## Fe2NiZnC [P4/mmm, no. 123]
PET-OMat-S (machine-learned potential) results
bulk modulus: 191 GPa

## NaInHfF6 [P312, no. 149], +3% equibiaxial strain in (10-10)
HSE06 results
calculated band gap: 5.68 eV

## TaCoSi [F-43m]
PBEsol results
mean electron effective mass: 1.45 electron masses

## Ag3BiSe4 [I-42m, no. 121]
PET-MAD-S 1.6 (machine-learned potential) results
volume: 28.5 Å³ per atom

## blue gold (AuIn2)
AM05 results
calculated band gap: 0.00 eV
experiment: band gap = 0 eV (a metal, no gap)

## VWO5 [C2/c, no. 15]
LDA results
remark: doubtful: it includes the strain energy of another functional's geometry
formation energy: -2.58 eV per atom

## KLiZnTe2 [I-4m2, no. 119]
PET-OMAD-S (machine-learned potential) results
elastic constant C44: 6.34 GPa
Poisson's ratio (Hill average): 0.293
longitudinal speed of sound in a polycrystal: 2.890 km/s
transverse speed of sound in a polycrystal: 1.563 km/s
elastic Debye temperature: 171.9 K

## CsVAs2S7 [C2, no. 5]
HSE06 results
remark: doubtful
calculated band gap: 1.54 eV

## CuSbF6 [Fm-3m]
PBEsol results
net magnetic moment: 0.01 μB per atom

## ZrCo5NiGe6 [Cmm2, no. 35], (010) in-plane biaxial strain of +2%, no out-of-plane cell relaxation
r2SCAN results
density of states within about 0.4 eV of the Fermi level: 0.688 states/eV per atom
spin polarisation near the Fermi level: -27.72 %
largest spin moment on one atom: 1.428 μB
mean in-plane stress, positive in tension: 6.418 GPa

## zirconium(IV) sulfide [P6_3mc, no. 186], (0001) in-plane biaxial strain of +1%, no out-of-plane cell relaxation
DSH results
calculated smallest direct gap: 2.729 eV

## BaPdPt2O6 [Cmmm, no. 65], using the SrPdPt2O6 cell parameters
r2SCAN results
remark: doubtful: two programs disagree under PBEsol
bulk modulus: 226 GPa

## CoCu2Ni2 [I4mm]
r2SCAN results
net magnetic moment: 0.54 μB per atom

## Ti2Co3Mg2 [R3m]
SevenNet-l3i5 (machine-learned potential) results
shear modulus (Hill average): 21.54 GPa
Young's modulus (Hill average): 60.27 GPa
elastic constant C11: 142.7 GPa
elastic constant C12: 75.09 GPa
elastic constant C13: 72.40 GPa
elastic constant C33: 170.5 GPa

## Ba2Au4InSi3 [P-4m2, no. 115]
LDA results
calculated band gap: 0.00 eV

## GaBiN [R-3m, no. 166]
LDA results
calculated band gap: 0.00 eV